Computed values

Q: What does MACE-MPA-0 (machine-learned potential) give for tetragonal Sn2Tl2H5Br (space group P4/mmm, tetragonal) (under 1 GPa pressure)?
A: The cell volume per atom is 20.4 Å^3/atom.

Task: estimate the PBE result for TaW2Mo2C5 (space group P3m1).
Answer: cell volume per atom 10.7 Å^3/atom

Q: What does SevenNet-0+D3(BJ) (machine-learned potential) give for monoclinic Ga3In3S2Se4 (space group Cm, monoclinic) (-1.5% biaxial strain parallel to (001))?
A: The cell volume per atom is 25.5 Å^3/atom.

Task: estimate the PBE result for monoclinic SiGe5P8 (space group Pm, monoclinic).
Answer: cell volume per atom 23.3 Å^3/atom

Task: estimate the revPBE result for orthorhombic BC2As (space group Pmm2, orthorhombic).
Answer: cell volume per atom 9.6 Å^3/atom

Task: estimate the WC result for spinel In2CdO4 (space group Fd-3m, cubic) (ε_[110] = +1.5%, uniaxial).
Answer: cell volume per atom 14.2 Å^3/atom
Measurements on unstrained In2CdO4 (Fd-3m) find a volume of 13.75 Å³/atom (diffraction).

Task: estimate the LDA result for hcp In.
Answer: cell volume per atom 25.0 Å^3/atom
When In (I4/mmm) is measured, the volume is 26.02 Å³/atom (diffraction).

Task: estimate the rSCAN result for trigonal S (space group P3121, trigonal) (remark: doubtful: it relaxed to a cell whose proportions differ from the given one's by over 8%).
Answer: cell volume per atom 26.7 Å^3/atom
In the lab, S (Fddd) shows a volume of 25.32 Å³/atom (diffraction).

Task: estimate the PBEsol result for WNb3 (space group P4/mmm) (+0.8% biaxial strain in the (100) plane).
Answer: cell volume per atom 17.0 Å^3/atom

Task: estimate the PBE+U result for tetragonal CrCuF4 (space group I41md, tetragonal).
Answer: cell volume per atom 12.5 Å^3/atom

Q: What does PBE give for tetragonal LiNaCl2 (space group P4/mmm, tetragonal)?
A: The cell volume per atom is 20.3 Å^3/atom.

Task: estimate the AM05 result for monoclinic AgW3 (space group P2/m, monoclinic) (+3% biaxial strain parallel to (010)).
Answer: cell volume per atom 16.4 Å^3/atom

Q: What does PBE give for triclinic Zr3HfSe8 (space group P1, triclinic)?
A: The cell volume per atom is 24.0 Å^3/atom.

Q: What does LDA give for cubic TiCaO3 (space group Pm-3m, cubic) (under 4 GPa pressure)?
A: The cell volume per atom is 10.9 Å^3/atom.
In the lab, TiCaO3 (Pnma) at ambient pressure shows a volume of 11.18 Å³/atom (diffraction).

Task: estimate the PET-OMat-S (machine-learned potential) result for Ga6BAs3Sb4 (space group R3m).
Answer: cell volume per atom 25.6 Å^3/atom

Q: What does PBE give for orthorhombic PdTiSi2 (space group Pmc21, orthorhombic)?
A: The cell volume per atom is 14.9 Å^3/atom.

Task: estimate the MACE-MPA-0+D3(BJ) (machine-learned potential) result for tetragonal Li3AgH8N4 (space group I-4, tetragonal).
Answer: cell volume per atom 8.7 Å^3/atom

Q: What does rev-vdW-DF2 give for trigonal PdTeSe (space group P3m1, trigonal) (+2% biaxial strain parallel to (11-20))?
A: The cell volume per atom is 23.4 Å^3/atom.

Task: estimate the PBEsol result for monoclinic WZrO5 (space group Pm, monoclinic) (-4.5% biaxial strain parallel to (100)).
Answer: cell volume per atom 12.8 Å^3/atom

Q: What does PET-OMAD-S (machine-learned potential) give for hexagonal MoN (space group P63/mmc, hexagonal) (+0.8% biaxial strain parallel to (0001))?
A: The cell volume per atom is 9.9 Å^3/atom.
In the lab, unstrained MoN (P63mc) shows a volume of 10.01 Å³/atom (diffraction).

Q: What does PBEsol give for monoclinic RuSTe (space group Cm, monoclinic)?
A: The cell volume per atom is 19.7 Å^3/atom.

Q: What does EAM (force field) give for trigonal AlCuAg (space group P3m1, trigonal)?
A: The cell volume per atom is 15.4 Å^3/atom.

Task: estimate the PBEsol result for WC-type NbN (under 4 GPa pressure).
Answer: cell volume per atom 10.5 Å^3/atom
Experimentally, NbN (P-6m2) at ambient pressure has a volume of 10.44 Å³/atom (diffraction).

Task: estimate the PBE result for pseudobrookite-type Ti2MgO5 (+1% biaxial strain parallel to (001)).
Answer: cell volume per atom 11.8 Å^3/atom
Measurements on unstrained Ti2MgO5 (Cmcm) find a volume of 11.37 Å³/atom (diffraction).